Simulation summary

Compound	Symmetry	System	Functional	Remark	Theoretical minimum direct energy gap [eV]	observed
rhombohedral Hf$_{3}$Sn$_{3}$N$_{8}$	#166	-	PBE0@PBE	-	3.679	-
TiSiO4	P2	-	PBEsol	-	4.006	-
tetragonal Ca$_{2}$AlTaO$_{6}$	#123	-	HSE06@PBE	-	4.208	-
AgNbO3	R-3	-	PBE	-	2.272	AgNbO3 (Pbcm): band gap = 2.8 eV (polycrystal, UV-vis absorption)
orthorhombic Th$_{2}$CeO$_{6}$	#71	+0.8% [001] uniaxial strain	r2SCAN+D4	-	2.173	-
orthorhombic ZrSi$_{2}$O$_{6}$	#21	(100) in-plane biaxial strain of -1.5%	HSE06@PBE	-	7.022	-
trigonal Sc$_{2}$GaN$_{3}$	#164	-	HSEsol	-	3.163	-
InSe	-	sheet, +4.8% biaxial strain in its plane	HSE06	-	1.457	-
orthorhombic InS	#58	-	HSE06+D3(BJ)	-	2.306	smallest direct gap = 2.58 eV (orthorhombic, single crystal, 10 K, optical absorption)
cubic KCaF$_{3}$	#221	-	PBE0@PBE	-	9.345	KCaF3 (Pnma): band gap = 10.86 eV
rhombohedral Ti$_{3}$PtS$_{8}$	#166	same cell size and shape as Sn$_{3}$PtS$_{8}$	HSE06	-	1.005	-
trigonal LuYO$_{3}$	#156	-	GW (G₀W₀@PBE)	doubtful	4.390	-
Ga2SiO5	Pnnm	+0.5% biaxial strain in the (010) plane	PBE	-	3.122	-
δ-MgB$_{2}$H$_{8}$	-	(100) in-plane biaxial strain of -1%	LDA	-	5.217	-
WO3	Pm-3m	-1% biaxial strain in the (110) plane	PBE0@PBE	-	3.746	unstrained WO3 (P21/c): smallest direct gap = 3.5 eV (direct optical gap, photoelectrochemical)
trigonal LaYO$_{3}$	#156	-	HSE06	-	6.008	-